| Compound | Symmetry | Case | Functional | Remark | Result | observed |
|---|---|---|---|---|---|---|
| (11-20)-oriented HfMoN<sub>2</sub> surface | No. 187 | 8.9 Å thick film | PBE | - | mean nearest-neighbor separation 2.123 Å; vertical distance between the film's topmost and bottommost nuclei 7.596 Å; smallest interatomic separation 2.016 Å | - |
| KH<sub>2</sub>OBr<sub>2</sub>Cl | No. 7 | - | PBEsol | doubtful: the cell and its end members may not have kept one structure | E<sub>mix</sub> (ref. KH<sub>2</sub>OBr<sub>3</sub> and KH<sub>2</sub>OCl<sub>3</sub>, both Pc) 29.73 meV per atom | - |
| Hf<sub>3</sub>S<sub>4</sub>Se<sub>2</sub> | - | Zr<sub>Hf</sub> (next to 5 S and 1 Se) in a sheet, 1/9 substitution | PW91 | - | ionization potential (IP) 5.94 eV | - |
| ScGe<sub>2</sub>GaTe<sub>5</sub> | No. 156 | - | rVV10 | - | lattice parameter a 4.176 Å; unit-cell edge length c 17.57 Å; mass density 5.617 g/cm3; mean nearest-neighbor separation 2.869 Å; average distance between Ga and its 3 nearest neighbours 2.747 Å | - |
| titanium arsenide (TiAs) | No. 194 | - | PBE | - | average DOS within approximately ±0.4 eV of the Fermi level 0.549 states/eV per atom | - |
| HfPtSi<sub>2</sub> | No. 31 | Ge<sub>Si</sub> (next to 3 Hf, 4 Pt and 3 Si), 1/16 substitution | PBEsol | - | average DOS within approximately ±0.4 eV of the Fermi level 0.348 states/eV per atom | - |
| GaAlP<sub>2</sub> | No. 115 | Ge<sub>Ga</sub>, 1/8 substitution | r2SCAN+D3(BJ)-ATM | doubtful | substitution energy E<sub>sub</sub> 1.95 eV | - |
| CoAl<sub>6</sub> | - | (100) slab, ~9 Å thick ({310} of the parent cubic lattice) | PBE | - | average DOS within approximately ±0.2 eV of the Fermi level 0.471 states/eV per atom | - |
| MgSn<sub>2</sub>GeO<sub>4</sub> | No. 6 | - | rVV10 | - | electron effective mass m* 0.41 m0 | - |
| Ta<sub>2</sub>Co | No. 140 | - | PET-MAD-S 1.6 (machine-learned potential) | - | mean atomic volume 15.3 Å³ per atom | volume = 15.49 Å³/atom (diffraction) |
| Mg2Zn2SSe3 | P3m1 | - | HSE06 | - | theoretical widest DOS gap near the Fermi level E<sub>F</sub> 2.962 eV; theoretical E<sub>gap</sub> (HOMO-LUMO) 2.962 eV | - |
| WHfS2Se2 | P3m1 | Sb substituting for Hf, 1 in 4 | rev-vdW-DF2 | - | lattice parameter a 3.412 Å; unit-cell edge length c 12.69 Å; average nearest-neighbor distance at the 6-coordinate dopant site 2.723 Å; relative change in mean atomic volume 1.060 % | - |